{"compound": "monoclinic MoO2", "space_group": "P21/c", "method": "PBE", "average volume per atom [Å^3/atom]": 11, "observed": "volume = 10.96 Å³/atom (diffraction)"}
{"compound": "delta-yttrium dihydride", "method": "HSEsol", "average volume per atom [Å^3/atom]": 11, "observed": "volume = 11.71 Å³/atom (diffraction)"}
{"compound": "γ-germanium nitride", "space_group": "Fd-3m", "method": "vdW-DF3-opt2", "average volume per atom [Å^3/atom]": 10}
{"compound": "perite BiPbO2Cl", "method": "PBE", "average volume per atom [Å^3/atom]": 21, "observed": "volume = 19.49 Å³/atom (diffraction)"}
{"compound": "hcp Zn", "space_group": "P63/mmc", "method": "RPBE", "average volume per atom [Å^3/atom]": 16, "observed": "volume = 15.21 Å³/atom (diffraction)"}
{"compound": "CsCl-type zirconium cobalt", "method": "PBEsol", "average volume per atom [Å^3/atom]": 15, "observed": "volume = 16.29 Å³/atom (diffraction)"}
{"compound": "Bi7O5F11", "space_group": "C2", "method": "r2SCANh", "average volume per atom [Å^3/atom]": 15, "observed": "volume = 14.85 Å³/atom (293 K, diffraction)"}
{"compound": "Pb5S2I6", "space_group": "C2/m", "method": "SCAN", "average volume per atom [Å^3/atom]": 37, "observed": "volume = 35.26 Å³/atom (diffraction)"}
{"compound": "Cu3Ba2NaS5", "space_group": "C2/m", "method": "AM05", "average volume per atom [Å^3/atom]": 21, "observed": "volume = 21.35 Å³/atom (293 K, diffraction)"}
{"compound": "zinc-blende GaN", "space_group": "F-43m", "method": "revTPSS", "average volume per atom [Å^3/atom]": 12, "observed": "GaN (P63mc): volume = 11.52 Å³/atom (diffraction)"}
{"compound": "monoclinic Ni3Ta", "method": "MACE-MPA-0 (a learned potential that was trained on PBE), at its own relaxed structure and not DFT's", "average volume per atom [Å^3/atom]": 12, "observed": "Ni3Ta (Pmmn): volume = 12.34 Å³/atom (diffraction)"}
{"compound": "InSb2Se4Br", "space_group": "C2/m", "method": "optB88-vdW", "average volume per atom [Å^3/atom]": 28, "observed": "volume = 27.35 Å³/atom (293 K, diffraction)"}
{"compound": "PtTe", "space_group": "R-3m", "method": "PBE+D3", "average volume per atom [Å^3/atom]": 22, "observed": "volume = 22.65 Å³/atom (diffraction)"}
{"compound": "α-manganese orthosilicate", "method": "LAK", "average volume per atom [Å^3/atom]": 12, "observed": "volume = 11.61 Å³/atom (diffraction)"}
{"compound": "schreibersite (triiron phosphide)", "method": "r2SCAN+D4", "average volume per atom [Å^3/atom]": 11}
{"compound": "RbAg2SbS4", "space_group": "P3221", "method": "vdW-DF2", "average volume per atom [Å^3/atom]": 30, "observed": "volume = 26.49 Å³/atom (diffraction)"}
{"compound": "orthorhombic terbium manganite", "method": "B3LYP", "average volume per atom [Å^3/atom]": 12, "observed": "volume = 11.49 Å³/atom (diffraction)"}
{"compound": "Zn2Mo3O8", "space_group": "P63mc", "method": "HSEsol", "average volume per atom [Å^3/atom]": 11, "observed": "volume = 11.03 Å³/atom (293 K, diffraction)"}
{"compound": "BaSn5", "space_group": "P6/mmm", "method": "r2SCAN+rVV10", "average volume per atom [Å^3/atom]": 30}
{"compound": "L12 Rh3Zr", "space_group": "Pm-3m", "method": "LAK", "average volume per atom [Å^3/atom]": 16, "observed": "volume = 15.14 Å³/atom (diffraction)"}
{"compound": "GdRh2", "space_group": "Fd-3m", "method": "PET-OMATPES (a learned potential that was trained on r2SCAN), at its own relaxed structure and not DFT's", "average volume per atom [Å^3/atom]": 18}
{"compound": "NiCeC2", "space_group": "Amm2", "method": "r2SCAN0", "average volume per atom [Å^3/atom]": 13}
{"compound": "BiTaO4", "space_group": "Pnna", "method": "LAK", "average volume per atom [Å^3/atom]": 14, "observed": "volume = 13.72 Å³/atom (diffraction)"}
{"compound": "bromargyrite (silver bromide)", "method": "rVV10", "average volume per atom [Å^3/atom]": 25, "observed": "volume = 24.04 Å³/atom (diffraction)"}